First-principles data

## cubic ScRhSe in F-43m, cubic, constrained to the ScRhTe lattice
SCAN+rVV10 results
theoretical band-gap energy: 0.00 eV

## anticotunnite lithium oxide, -1.2% (001) biaxial strain
DFT-PBEsol results
wavenumber of the lowest-lying optical phonon at the Brillouin zone centre (negative if imaginary): 156.6 cm^-1
ε<sub>∞</sub> (isotropic average): 3.091
direction-averaged n(0): 1.758
experimental value: unstrained Li2O (Fm-3m): electronic permittivity 2.68 (infrared reflectivity), refractive index 1.644 (at 589.3 nm, 293 K)

## NbNi2 in Immm
DFT-PBEsol results
lattice constant a: 2.726 Å
lattice parameter b: 3.544 Å
lattice constant c: 7.843 Å
theoretical density: 9.217 g/cm³
avg. NN distance r<sub>NN</sub>: 2.559 Å

## monoclinic Cu<sub>2</sub>SnO<sub>2</sub> in C2/c, monoclinic, constrained to the Cu<sub>2</sub>PbO<sub>2</sub> lattice
PET-MAD-S 1.6 (machine-learned potential) results
remark: without LO-TO splitting
maximum zone-center phonon frequency (no LO-TO splitting): 543 cm^-1

## orthorhombic Al<sub>2</sub>NP in Pmc2<sub>1</sub>, orthorhombic
DFT-PBEsol results
remark: doubtful
ε<sub>∞</sub> (isotropic average): 7.908
mean κ<sub>lat</sub> (T = 300 K): 50.70 W/mK
average lattice thermal conductivity of the isotopically pure crystal at 300 K: 50.70 W/mK
direction-averaged n(0): 2.812

## LuScGe2O7 in C2
DFT (LDA) results
remark: doubtful: it includes the strain energy of another functional's geometry
formation energy per atom: -2.86 eV atom⁻¹

## trigonal WMoSe<sub>3</sub>Te in P3m1, trigonal
HSE06+D3(BJ) results
formation energy per atom: -0.57 eV atom⁻¹

## monoclinic MgCu<sub>2</sub>SiS<sub>3</sub>Se in Cm, monoclinic
DFT (LDA) results
V/N: 18.7 Å3/atom

## spinel CdIn2O4 in Fd-3m, -2% biaxial strain in the (110) plane
r2SCAN+D3(BJ)-ATM results
ε<sub>∞</sub> (isotropic average): 4.336
direction-averaged n(0): 2.082

## tetragonal ScAu<sub>3</sub>Al<sub>2</sub> in P4/mmm, tetragonal
DFT-PBEsol results
formation energy per atom: -0.55 eV atom⁻¹

## monoclinic lutetium stannate (Lu<sub>2</sub>Sn<sub>2</sub>O<sub>7</sub>) in C2/m, monoclinic
DFT-HSE06 results
theoretical band-gap energy: 4.38 eV

## orthorhombic CsRb<sub>2</sub>KI<sub>4</sub> in Cmmm, orthorhombic
DFT-HSE06 results
theoretical band-gap energy: 4.79 eV

## tetragonal KNa<sub>2</sub>CuO<sub>2</sub> in I4/mmm, tetragonal
DFT-HSE06 results
theoretical band-gap energy: 3.28 eV

## tetragonal CoCuSn<sub>4</sub> in P4/mmm, tetragonal
DFT-r2SCAN results
ρ(300 K): 15.3 uOhm cm

## VGa in Cmcm
GAM results
remark: without LO-TO splitting
maximum zone-center phonon frequency (no LO-TO splitting): 328 cm^-1

## tetragonal NaMgBN<sub>2</sub> in I-4m2, tetragonal, -1.5% [001] uniaxial strain
DFT-r2SCAN results
remark: without LO-TO splitting
maximum zone-center phonon frequency (no LO-TO splitting): 1717 cm^-1